Q: What does r2SCAN meta-GGA give for CdZn$_{5}$SSe$_{5}$ (space group P3m1, #156) (-0.8% uniaxial strain parallel to [11$\bar{2}$0])?
A: The volume per atom is 23.1 Å³/atom.

Q: What does CHGNet 0.3.0 (machine-learned potential) give for Ruddlesden-Popper Sr$_{2}$TiO$_{4}$ (space group I4/mmm, #139)?
A: The volume per atom is 14.0 Å³/atom.
In experiments on it, the volume is 13.58 Å³/atom (diffraction).

Q: What does PBEsol+D3 give for La$_{2}$AsN (space group P4/mmm, #123) (+2.4% uniaxial strain parallel to [110])?
A: The volume per atom is 23.8 Å³/atom.

Task: estimate the PET-OMat-S+D3(BJ) (machine-learned potential) result for Cu$_{2}$ZnSnS$_{4}$ (space group Pmc2$_{1}$, #26).
Answer: volume per atom 19.6 Å³/atom
Experimentally, Cu2ZnSnS4 (I-4) has a volume of 20.02 Å³/atom (293 K, diffraction).